DFT results

Calculations on orthorhombic NiO₄S (Cmcm) with revPBE+D3 (remark: D3 may have made this false; in its own antiferromagnetic order) yield a magnetization M of 0.0 Bohr magnetons per atom. Calculations on monoclinic CdGe₂Na₂Se₆ (Cc) with B3LYP (remark: it relaxed far from the starting structure) yield a calculated smallest direct band-gap energy Eg,dir of 2.57 eV. Measurements on In2Li2Se6Si (Cc) find an optical gap of 2.54 eV (at an unstated temperature). With r²SCANh, we obtain for monoclinic In₂Li₂Se₆Si (Cc) a calculated smallest direct band-gap energy Eg,dir of 2.58 eV. As measured, Li2SO4·H2O (P21) has a = 5.455, b = 4.869, c = 8.176 Å (diffraction, on the paper's own axes). With LAK, we obtain for monoclinic Li₂SO₄·H₂O (P2₁) a lattice parameter a of 5.417 angstrom, a b lattice parameter of 4.803 angstrom, a c of 8.081 angstrom and a lattice parameter β of 106.99 degrees. As measured, ClO8Pb2Se2V (monoclinic) has a band gap of 2.41 eV. Calculations on monoclinic ClO₈Pb₂Se₂V (P2₁) (at the r2SCAN geometry) with r²SCAN with independent particles and HSE06's gap, where absorption reaches 1 per μm (remark: by direct transitions alone, 0.58 eV above the indirect gap) yield a calculated optical band gap energy of 3.06 eV. In the lab, LaP12Ru4 (Im-3) shows a = 8.056 Å. With RPBE, we obtain for skutterudite LaP₁₂Ru₄ a lattice parameter a of 8.149 angstrom. In experiments on Bi2Fe4O9 (Pbam), the ordered moment is 3.52 μB (single crystal, for Fe, 15 K, single-crystal neutron diffraction). Calculations on orthorhombic Bi₂Fe₄O₉ (Pbam) with vdW-DF-cx yield a spin magnetic moment of Fe of 3.44 μB and a spin magnetic moment of O of 0.34 μB. When Si2Th (P6/mmm) is measured, the formation enthalpy is -174.1 kJ/mol (hexagonal, 298 K). Calculations on beta-Si₂Th with optB86b-vdW yield a formation energy of -0.6 eV/atom. As measured, GaKSe4Sn (γ, cubic, Pa-3) has a band gap of 2.1 eV. With HSEsol, we obtain for orthorhombic GaKSe₄Sn (I222) a calculated smallest direct band-gap energy Eg,dir of 2.71 eV. With HSEsol, we obtain for chalcopyrite AgFeSe₂ (I-42d) an atomic volume of 24 Å³/atom. In experiments on I2Mn (P-3m1), a = 4.16, c = 6.82 Å (CdI2 type). Calculations on trigonal I₂Mn (P-3m1) with HSE06+D3 (remark: D3 may have made this false) yield a lattice parameter a of 4.071 angstrom and a c of 6.632 angstrom. Calculations on BaSm2Ti4O12 (Pm) with BLYP yield an ion-clamped dielectric constant of 5.59. When O4SiZr (I41/amd) is measured, the band gap is 7.1 eV (estimate from synchrotron-excited luminescence spectra). With HSE06, we obtain for zircon-type O₄SiZr (at the r2SCAN geometry) a calculated E_gap of 6.4 eV. With PBEsol, we obtain for Na2MnGe2Se6 (I4/mcm) a formation energy of -0.5 eV/atom. Experiment gives Rh3Sc (Pm-3m) a formation enthalpy of -207 kJ/mol (give or take 0.015, by direct synthesis calorimetry). Calculations on L12 Rh₃Sc with revPBE yield a formation energy of -0.6 eV/atom. When Mn3S12Sb4Sm2 (C2/m) is measured, the optical gap is 1.5 eV. With r²SCANh, we obtain for monoclinic Mn₃S₁₂Sb₄Sm₂ (C2/m) (at the r2SCAN geometry) (remark: 4f levels left out) a calculated smallest direct band-gap energy Eg,dir of 2.03 eV. When Co3O4 (Fd-3m) is measured, the bulk modulus is 190 GPa. Calculations on Co3O4 (Fd-3m) with revPBE yield a compression modulus of 192 GPa. In the lab, NNaO2 (Imm2) shows a bulk modulus of 21.9 GPa (single crystal, X-ray diffraction in a diamond anvil cell). With r2SCAN, we obtain for ferroelectric NNaO₂ a compression modulus of 31 GPa. In the lab, BaCuFS (P4/nmm) shows an optical gap of 3.2 eV (at about 300 K). With CAM-B3LYP, we obtain for tetragonal BaCuFS (P4/nmm) (at the r2SCAN geometry) a calculated E_gap of 5.6 eV. Experimentally, HLi (Fm-3m) has a volume of 8.16 Å³/atom (diffraction). With r²SCAN+D3, we obtain for B1 HLi an atomic volume of 8 Å³/atom. Experimentally, INa (Fm-3m) has a highest zone-centre phonon of 115 cm⁻¹ (film, far-infrared transmission). Calculations on B1 INa with vdW-DF-cx (remark: without LO-TO splitting) yield an ω_max(Γ) of 122 cm⁻¹. In the lab, O3Sc2 (Ia-3) shows a volume of 11.80 Å³/atom (diffraction). With vdW-DF3-opt2, we obtain for cubic O₃Sc₂ (Ia-3) an atomic volume of 12 Å³/atom. As measured, InO4V (Cmcm) has a bulk modulus of 69 GPa (CrVO4-type). With r²SCANh, we obtain for orthorhombic InO₄V a compression modulus of 91 GPa. With revTPSS, we obtain for C14 Laves phase Cr₂Ti a spin magnetic moment of Ti of 0.00 μB and a spin magnetic moment of Cr of 0.00 μB. Experimentally, Mn3Si (Fm-3m) has a = 5.722 Å (BiF3 type, superstructure cell). Calculations on D03 Mn₃Si with OFR2 yield a lattice parameter a of 5.589 angstrom. With DD-r²SCANH with spin-orbit coupling, we obtain for LiBa4Ga5Se12 (P-421c) (on the r2SCAN+rVV10 structure) a calculated E_gap of 3.4 eV. Calculations on K2Hg(CN)4 (Fd-3m) with revPBE yield a compression modulus of 12 GPa. With B3LYP, we obtain for zircon-type O₄PSc a calculated smallest direct band-gap energy Eg,dir of 6.99 eV. With r²SCAN+D4, we obtain for CdSiP2 (I-42d) (remark: without LO-TO splitting) an ω_max(Γ) of 485 cm⁻¹. In the lab, O4VY (I41/amd) shows a highest zone-centre phonon of 891 cm⁻¹ (powder, FT-Raman). Calculations on wakefieldite (O₄VY) with revPBE+D3 (remark: without LO-TO splitting) yield an ω_max(Γ) of 892 cm⁻¹. Calculations on rhombohedral B₆P (R-3m) (at the r2SCAN geometry) with PBE0 yield a calculated smallest direct band-gap energy Eg,dir of 4.20 eV. With HSE06, we obtain for orthorhombic B₄Cr₃ (Immm) (remark: in its own antiferromagnetic order) a magnetization M of 0.0 Bohr magnetons per atom.